formula	symmetry	case	measured	functional	remark	result
MgHg3S4	R3m	+2.4% biaxial strain in the (0001) plane	-	PBEsol	-	computed bandgap 0.00 eV
AsF3	Ama2	-	-	HSE06+D3	-	computed bandgap 6.85 eV
ScCo2Ga4	I4/mmm	at 8 GPa	-	r2SCAN	-	electronic density of states near the Fermi level (within about 0.2 eV) 0.557 states/eV per atom; spin polarisation near the Fermi level -2.43 %; maximum spin magnetic moment on a single atom 0.251 μ_B
C4Cl3CoO4Si	R3	-	-	rVV10	-	GH 3.88 GPa; polycrystalline Young's modulus (Hill) 10.38 GPa; c11 17.26 GPa; c12 10.70 GPa; c13 2.76 GPa
Sc2Zr3Co2	C2/m	at 3 GPa	-	HSE06	-	electronic density of states near the Fermi level (within about 0.2 eV) 0.819 states/eV per atom
CrAl5	P-62m	-	-	SCAN+rVV10	-	computed bandgap 0.00 eV
PbZn7S7Se	P3m1	-	-	PBEsol+D3(BJ)	-	electron band mass 0.91 m_e
D03 Mn3Si	-	-	-	MVS	-	magnetic moment per atom 1.76 μB/atom
SnGe3O8	C2/m	under uniaxial strain of +2% in the [100] direction	-	GLLB-SC	-	orientationally averaged effective hole mass (harmonic average) 1.579 m_e
In4Se3	R-3m	-	-	PBEsol	-	atomic volume 25.4 Å^3/atom
PdSiS	Pca2_1	-	-	PET-OMat-S (machine-learned potential)	-	GH 59.19 GPa; polycrystalline Young's modulus (Hill) 151.6 GPa; VRH Poisson's ratio 0.280; longitudinal sound velocity vl (polycrystalline) 5.918 km s⁻¹; transverse sound velocity vt of the polycrystalline aggregate 3.271 km s⁻¹; Debye temperature from elastic wave velocities 424.8 K
FeTi2Si2	P4/mbm	(100) in-plane biaxial strain of +0.5%	-	PBEsol	-	magnetic moment per atom 0.16 μB/atom
Rb3RhO4	I4/mmm	under uniaxial strain of -1% in the [100] direction	-	r2SCAN	doubtful: the gap is so narrow that the bands may be crossed or inverted	computed bandgap 0.11 eV
SrSn3Ti4O12	Amm2	-	-	B1WC	-	computed bandgap 2.37 eV
Ni2Te	Cmcm	-	-	r2SCAN-L	-	electronic density of states near the Fermi level (within about 0.2 eV) 1.230 states/eV per atom
Ba4PbSeI2	P2/m	(001) in-plane biaxial strain of -1.5%	-	PBEsol+D3	-	computed bandgap 0.00 eV
MnAl	Pm-3m	under uniaxial strain of +1.5% in the [111] direction	-	PBEsol+SOC	-	magnetic moment per atom 0.93 μB/atom
FeRhCu	P4/nmm	-	-	PBEsol+DMFT	-	max. long-lived d moment (PM state) 2.099 μ_B; maximum equal-time d-shell moment 2.534 μ_B
Ti3CoPd2Ge3	Amm2	(001) in-plane biaxial strain of +1%	-	PET-OMat-S (machine-learned potential)	-	strain energy 2.107 meV per atom; avg. in-plane stress (+ = tension) 2.235 GPa
B-type Sc2O3	C2/m	-	-	PBEsol	-	orientationally averaged effective hole mass (harmonic average) 1.234 m_e
Hf2ZrSe4Te2	Cm	at 6 GPa	-	rev-vdW-DF2	-	electronic density of states near the Fermi level (within about 0.2 eV) 0.253 states/eV per atom
YAu	Cmcm	-	YAu (Pm-3m): volume 22.54 Å³/atom (diffraction)	r2SCAN+SOC	-	atomic volume 23.6 Å^3/atom
Cd3ZnTe4	R3m	-	-	r2SCAN	-	electron band mass 0.10 m_e
C32H34N2O2S2	P-1	at 4.5 GPa	-	r2SCAN+D3(BJ)	-	theoretical density 1.692 g cm⁻³; average nearest-neighbor distance ⟨dNN⟩ 1.160 Å; min. N–1NN distance 1.375 Å; longest center-to-vertex distance in the N coordination polyhedron 1.438 Å; relative change in volume ΔV/V0 -17.42 %